First-principles data

NbB2 (space group Pmmn); r2SCAN; formation energy: -0.26 eV per atom; vs experimental value: NbB2 (P6/mmm): formation enthalpy = -0.622 eV per atom (give or take 0.016, one of five measurements, from −0.60 to −0.85 eV, at 298 K)
Mn₂Sr₃O₈ (space group R3̄m); r2SCAN; formation energy: -2.55 eV per atom
bismuthinite (Bi2S3) (space group Pnma); PET-OMAD-S+D3(BJ) (machine-learned potential); formation energy: -0.55 eV per atom; vs experimental value: formation enthalpy = -143 kJ/mol (298 K)
KLuRuH6 (space group F-43m); vdW-DF2; formation energy: -0.47 eV per atom
Ni3Sn-type Al₃La (space group P6₃/mmc); PBEsol; formation energy: -0.45 eV per atom; vs experimental value: formation enthalpy = -176 kJ/mol (powder, direct calorimetry)
ordered Sr₂Zn₀.₅Cd₀.₅ (space group Cmmm); PET-MAD-S 1.6 (machine-learned potential); formation energy: -0.17 eV per atom
VNbTa₂N₄ (space group P4mm); vdW-DF3-opt2 (remark: not the ground state; doubtful: it includes the strain energy of another functional's geometry); formation energy: -1.17 eV per atom
NbSe (space group P-6m2); PBEsol; formation energy: -0.67 eV per atom
Ba₄GeP (space group P4/mmm); LDA; formation energy: -0.69 eV per atom
CuRuLaB₂ (space group I4̄m2); LDA; formation energy: -0.23 eV per atom
Li₂H₆S₃O (space group Cm); SevenNet-0+D3(BJ) (machine-learned potential); formation energy: -0.68 eV per atom
ZnPdPtZr (space group Imm2); RPA@r²SCAN; formation energy: -0.81 eV per atom